Computed values

Formula & Symmetry & System & Method & Remark & Highest optical phonon frequency at Γ [cm⁻¹] & experiment \\
\hline
hexagonal ZnTe (zinc telluride) & P6$_4$22, no. 181 & +1.2% biaxial strain in the (11-20) plane & r2SCAN & without LO-TO splitting & 182 & unstrained ZnTe (zinc blende, F-43m): highest zone-centre phonon 177 cm⁻¹ (single crystal, 300 K, off-resonance Raman) \\
Ge5SSeTe3 & Cm & ε_biax = +2% in the (001) plane, all other strains zero & PET-OMAD-S (machine-learned potential) & without LO-TO splitting & 232 & - \\
Pb2SSe & C2/m & - & PBEsol & without LO-TO splitting & 203 & - \\
Zr4RhCu & Cmmm & - & HISS & without LO-TO splitting & 235 & - \\
Si5Ge & P3m1 & - & PET-OMAD-S (machine-learned potential) & without LO-TO splitting & 495 & - \\
cubic LaYAuZn & F$\bar{4}$3m, no. 216 & - & r2SCAN & without LO-TO splitting & 129 & - \\
tetragonal RbAuS$_2$ & P4/mbm, no. 127 & - & r2SCAN & without LO-TO splitting & 331 & - \\
orthorhombic Ti$_6$Cd$_2$Cu & Fmmm, no. 69 & +1.5% uniaxial strain along [010] & PET-MAD-S 1.6 (machine-learned potential) & without LO-TO splitting & 269 & - \\
rhombohedral TeSe$_2$ & R$\bar{3}$m, no. 166 & +0.5% uniaxial strain along [1-100] & r2SCAN+D3(BJ) & without LO-TO splitting & 220 & - \\
tetragonal CoAg$_5$ & P4/mmm, no. 123 & - & EAM (force field) & without LO-TO splitting & 216 & - \\
rhombohedral MgTaN$_2$ & R$\bar{3}$m, no. 166 & - & HSE06 & without LO-TO splitting & 713 & - \\
monoclinic CaZn$_2$PI$_3$ & Pm, no. 6 & - & PET-OMAD-S+D3(BJ) (machine-learned potential) & without LO-TO splitting & 391 & - \\